Simulation summary

SiHfCN (space group P4/mmm, No. 123) was studied in RPBE, where its heat of formation equals -0.23 eV/atom.

ScNbSe4 (space group P-6m2, No. 187) was studied in r2SCAN meta-GGA (remark: doubtful: it includes the strain energy of another functional's geometry), where its heat of formation equals -1.04 eV/atom.

Pb2SnTi3O9 (space group P-3m1) was studied in SevenNet-0 (machine-learned potential), where its heat of formation equals -2.29 eV/atom.

Within DFT-LDA, ZrTi3Si3Ge (space group Pm) (remark: doubtful: it includes the strain energy of another functional's geometry) is found to have a heat of formation of -0.83 eV/atom.

CdSnO2 (space group P4mm, No. 99) was studied in r2SCAN meta-GGA (remark: doubtful: the cell is unstable against strain in DFT), where its C11 equals 60.71 GPa, its C12 equals 61.07 GPa, its C13 equals 10.41 GPa, its C33 equals 31.10 GPa and its C44 equals -26.56 GPa.

Sn5Ge3Si4 (space group P3m1) (-1.5% uniaxial strain along [1-100]) was studied in GGA-PBEsol, where its volume per atom equals 26.2 Å^3/atom.

B33 HfPt (space group Cmcm) was studied in r2SCAN meta-GGA (remark: without LO-TO splitting), where its highest-frequency Γ mode without LO–TO splitting equals 157 1/cm.

Within GGA-PBEsol, Ga5AlN6 (space group R3) is found to have a C13 of 94.83 GPa, a C33 of 382.4 GPa, a C44 of 93.32 GPa, a polycrystalline Poisson's ratio ν (Hill average) of 0.261, a theoretical Vickers hardness (Hv, empirical model) of 16.41 GPa and a vL (polycrystal) of 7.698 km s⁻¹.

SnGeBi2Te5 (space group R3m, No. 160) (ε_biax = -0.5% in the (0001) plane) was studied in DFT-LDA, where its volume per atom equals 31.3 Å^3/atom.

Within optB88-vdW, TiTaAl6 (space group C2/m, No. 12) is found to have a heat of formation of -0.37 eV/atom.

Within GGA-PBE, Ta2Ni3Ga (space group P6_3/mmc, No. 194) is found to have a lattice parameter a of 4.906 Å and a cell parameter along the c axis of 7.754 Å.

Na2PdC2 (space group P-3m1, No. 164) (under 10 GPa pressure) was studied in optB88-vdW, where its conduction-band effective mass equals 0.18 m0.

Within GGA-PBEsol, Sn3GeO8 (space group R-3, No. 148) is found to have a computed Eg of 0.84 eV.

Within r2SCAN meta-GGA, Cd4Se3Te (space group P3m1, No. 156) is found to have a C33 of 77.51 GPa, a C44 of 12.32 GPa, a polycrystalline Poisson's ratio ν (Hill average) of 0.363, a vL (polycrystal) of 3.476 km s⁻¹, an aggregate shear-wave velocity VS of 1.614 km s⁻¹ and a ΘD (elastic) of 173.4 K.

Within r2SCAN+SOC, a 2D form of PbSeO3 is found to have a hole effective mass mh* harmonically averaged over directions of 2.080 m0.

TaSi5Ge6 (space group P-4m2, No. 115) (under 2 GPa pressure) was studied in GGA-PBE, where its average DOS within approximately ±0.4 eV of the Fermi level equals 0.317 states/eV per atom.

Within r2SCAN+rVV10, C (space group R-3m, No. 166) ([11-20] axis strained uniaxially by +1%) (remark: without LO-TO splitting) is found to have a highest-frequency Γ mode without LO–TO splitting of 1596 1/cm. As measured, unstrained C (diamond, Fd-3m) has a highest zone-centre phonon of 1332 cm⁻¹ (single crystal, Raman).

Within LAK, CsCuVN2 (space group P-4m2, No. 115) is found to have a net spin moment of 0.20 μ_B/atom.

WMo3Te8 (space group Pm, No. 6) ([010] axis strained uniaxially by -0.5%) was studied in PBE+D3(BJ), where its average DOS within approximately ±0.4 eV of the Fermi level equals 0.356 states/eV per atom, its E_strained − E_unstrained equals 0.223 meV atom⁻¹ and its applied uniaxial stress (σ > 0 for tension) equals -0.486 GPa.

Within RPBE, alpha-Ti (space group P6_3/mmc, No. 194) is found to have a volume per atom of 17.8 Å^3/atom. As measured, it has a volume of 17.64 Å³/atom (diffraction).

Within GGA-PBEsol, Cu2In2S3Se (space group C2, No. 5) ([010] axis strained uniaxially by +0.5%) is found to have a volume per atom of 21.5 Å^3/atom.

Cd6ZnSTe6 (space group Cm, No. 8) (ε_biax = -0.5% in the (100) plane) was studied in GGA-PBE, where its conduction-band effective mass equals 0.07 m0.

Na2CuF4 (space group P2_1/c, No. 14) was studied in SCAN (remark: doubtful), where its conduction-band effective mass equals 5.82 m0.

Within PET-MAD-S 1.6 (machine-learned potential), ZnSiN2 (space group P-6m2) is found to have a volume per atom of 11.9 Å^3/atom.